AgC3N4H2 (Pna21): theory against experiment

Volume. Experiment gives 11.56 Å³/atom (298 K, diffraction). Calculations give 10.98 Å³/atom with r²SCAN+rVV10 and 11.66 Å³/atom with DFT-r2SCAN.